Computed values

Task: estimate the r2SCAN+SOC result for ordered TaW0.5Mo0.5 [P4/mmm].
Answer: DOS within ~0.4 eV of E_F 0.756 states/eV per atom

Q: What does HSE06 hybrid DFT give for Pt2WV [C2/m]?
A: The DOS within ~0.4 eV of E_F is 0.478 states/eV per atom.

Q: What does DFT (PBEsol) give for ordered Hf0.75Ti0.25Ir [Imm2]?
A: The DOS within ~0.4 eV of E_F is 0.681 states/eV per atom, the modulus of rigidity (Hill average) is 57.46 GPa, the Young's modulus (Voigt–Reuss–Hill average) is 158.5 GPa, the highest zone-center phonon frequency of the computed cell is 240.4 cm⁻¹, the E_mix (ref. TiIr and HfIr, both Cmmm) is 22.28 meV atom⁻¹ and the Poisson's ratio (Voigt–Reuss–Hill average) is 0.379.

Task: estimate the optB88-vdW result for Ta2VCu [P42/mmc].
Answer: DOS within ~0.4 eV of E_F 1.207 states/eV per atom, spin polarization ratio near the Fermi energy 4.72 % and maximum spin magnetic moment on a single atom 0.482 Bohr magnetons

Task: estimate the DFT (PBEsol) result for TiZrCl5F [I4mm] (remark: not the ground state).
Answer: DOS within ~0.4 eV of E_F 0.489 states/eV per atom, spin polarization ratio near the Fermi energy 55.02 %, highest zone-center phonon frequency of the computed cell 413.5 cm⁻¹ and maximum spin magnetic moment on a single atom 1.041 Bohr magnetons

Task: estimate the HSE06 hybrid DFT result for La6As2SbP3 [C2/m].
Answer: DOS within ~0.4 eV of E_F 0.078 states/eV per atom

Task: estimate the DFT-LDA result for Al8La3Ba [P3m1].
Answer: DOS within ~0.4 eV of E_F 0.628 states/eV per atom

Q: What does r2SCAN+D4 give for Cu2SO [Fmmm]?
A: The DOS within ~0.4 eV of E_F is 0.464 states/eV per atom.

Q: What does r2SCAN meta-GGA give for AgLiLa4Mg6 [Fmm2]?
A: The DOS within ~0.4 eV of E_F is 0.756 states/eV per atom.

Q: What does HSE06 hybrid DFT give for W2RhCuAl8 [P312]?
A: The DOS within ~0.4 eV of E_F is 0.394 states/eV per atom.

Q: What does rVV10 give for ordered In2.5Ga0.5NBi2 [C2] (remark: doubtful)?
A: The DOS within ~0.4 eV of E_F is 0.394 states/eV per atom.

Task: estimate the rev-vdW-DF2 result for IrGe [P63/mmc].
Answer: DOS within ~0.4 eV of E_F 0.408 states/eV per atom and highest zone-center phonon frequency of the computed cell 220.0 cm⁻¹

Q: What does vdW-DF-cx give for Rh6Lu2YCa3 [Cmmm]?
A: The DOS within ~0.4 eV of E_F is 0.393 states/eV per atom.

Task: estimate the vdW-DF-C09 result for Ti4NbMo3C4 [R3m].
Answer: DOS within ~0.4 eV of E_F 0.805 states/eV per atom

Task: estimate the r2SCAN+rVV10 result for Ta5Rh [P4/mmm].
Answer: DOS within ~0.4 eV of E_F 0.779 states/eV per atom

Task: estimate the DFT (PBEsol) result for In3HfN4 [Pm-3m].
Answer: DOS within ~0.4 eV of E_F 0.253 states/eV per atom, modulus of rigidity (Hill average) 68.61 GPa, Young's modulus (Voigt–Reuss–Hill average) 183.1 GPa, highest zone-center phonon frequency of the computed cell 469.6 cm⁻¹, E_mix (ref. HfN and InN, both Fm-3m) 154.4 meV atom⁻¹ and Poisson's ratio (Voigt–Reuss–Hill average) 0.334

Q: What does r2SCAN meta-GGA give for LaCuZn2Ge [Fmm2]?
A: The DOS within ~0.4 eV of E_F is 0.373 states/eV per atom and the highest zone-center phonon frequency of the computed cell is 225.8 cm⁻¹.

Q: What does DFT (PBEsol) give for ordered BaZn0.5Cd1.5AlSi [C2]?
A: The DOS within ~0.4 eV of E_F is 0.305 states/eV per atom, the modulus of rigidity (Hill average) is 40.17 GPa, the Young's modulus (Voigt–Reuss–Hill average) is 97.61 GPa, the highest zone-center phonon frequency of the computed cell is 345.9 cm⁻¹, the Poisson's ratio (Voigt–Reuss–Hill average) is 0.215 and the longitudinal sound velocity v_l (polycrystalline) is 4.404 km s⁻¹.

Task: estimate the DFT (PBEsol) result for RuNiPd8V2 [C2/m] (+2.4% [010] uniaxial strain, lateral dimensions fixed).
Answer: DOS within ~0.4 eV of E_F 1.121 states/eV per atom, strain energy E_s 8.084 meV atom⁻¹ and stress along the uniaxial loading direction (positive for tension) 7.459 GPa

Q: What does DFT-LDA give for ZnAlCu2Mg8 [P422]?
A: The DOS within ~0.4 eV of E_F is 0.367 states/eV per atom.

Q: What does DFT (PBEsol) give for Mn2NiPt9 [P-3m1] (+2.4% biaxial strain in the (0001) plane)?
A: The DOS within ~0.4 eV of E_F is 1.128 states/eV per atom, the spin polarization ratio near the Fermi energy is 0.07 %, the maximum spin magnetic moment on a single atom is 3.778 Bohr magnetons, the strain energy E_s is 21.41 meV atom⁻¹ and the avg. in-plane stress (+ = tension) is 9.330 GPa.

Q: What does r2SCAN-L give for PtAlSn [F-43m] (remark: doubtful)?
A: The DOS within ~0.4 eV of E_F is 0.380 states/eV per atom.

Q: What does v2-sregTM give for CoRh3O8 [R-3m]?
A: The DOS within ~0.4 eV of E_F is 0.808 states/eV per atom, the spin polarization ratio near the Fermi energy is -19.54 % and the maximum spin magnetic moment on a single atom is 0.567 Bohr magnetons.

Task: estimate the DFT (PBEsol) result for Al4AuPt5Ca2 [Cmmm] (+1.5% [001] uniaxial strain, lateral dimensions fixed) (remark: doubtful).
Answer: DOS within ~0.4 eV of E_F 0.321 states/eV per atom and strain energy E_s 3.414 meV atom⁻¹

Q: What does vdW-DF2 give for Sn3Bi2P6 [R3m]?
A: The DOS within ~0.4 eV of E_F is 0.282 states/eV per atom.

Q: What does GAM give for YHfSb [I4/mmm]?
A: The DOS within ~0.4 eV of E_F is 0.875 states/eV per atom.

Task: estimate the MS-PBEl result for ordered Ba0.75Sr0.25GaSi [P-6m2] ([0001] axis strained uniaxially by -2.25%).
Answer: DOS within ~0.4 eV of E_F 0.432 states/eV per atom, strain energy E_s 3.531 meV atom⁻¹ and stress along the uniaxial loading direction (positive for tension) -1.874 GPa

Q: What does DFT (PBEsol) give for MoSi2C3 [P63mc]?
A: The DOS within ~0.4 eV of E_F is 0.305 states/eV per atom, the modulus of rigidity (Hill average) is 131.0 GPa, the Young's modulus (Voigt–Reuss–Hill average) is 329.2 GPa, the elastic modulus C11 is 422.1 GPa, the elastic modulus C12 is 142.2 GPa and the elastic modulus C13 is 99.73 GPa.

Q: What does SCAN+rVV10 give for ZrLiSe2 [P-3m1]?
A: The DOS within ~0.4 eV of E_F is 0.394 states/eV per atom.

Task: estimate the PBEsol+SOC result for Pd3Mn [R-3m].
Answer: DOS within ~0.4 eV of E_F 1.007 states/eV per atom, maximum spin magnetic moment on a single atom 3.873 Bohr magnetons and magnitude of the largest atomic orbital magnetic moment 0.007 Bohr magnetons
As measured, Pd3Mn (I4/mmm) has an ordered moment of 4 μB (for Mn, give or take 0.2, by neutron diffraction, on a polycrystal).

Task: estimate the r2SCAN+D3(BJ) result for MoAu5 [P2/m].
Answer: DOS within ~0.4 eV of E_F 0.493 states/eV per atom, spin polarization ratio near the Fermi energy 5.82 % and maximum spin magnetic moment on a single atom 2.502 Bohr magnetons

Q: What does rev-vdW-DF2 give for GaRu2Ca2Si [P4mm]?
A: The DOS within ~0.4 eV of E_F is 0.594 states/eV per atom.